At the r²SCAN level, the (101) surface plane of orthorhombic tungsten dioxide (Pnma) shows a surface energy of 1.75 J/m².
According to r²SCAN, the Ta-Pt-Al compound TaPt5Al (P4/mmm) has a mass density of 17.76 g/cm³, a ΔE vs. competing phases of 2 meV atom⁻¹, an E_coh per atom of 6.51 eV per atom and a D(EF) of 0.20 per eV per atom.
At the r²SCAN level, the Ta-W-Ir compound TaW2Ir (P4/nmm) shows a volume of 16.2 Å^3/atom.
Measurements on AlAs (F-43m) find a volume of 22.67 Å³/atom (diffraction). At the r2SCAN+rVV10 level, AlAs (Pbam) shows a volume of 23.1 Å^3/atom.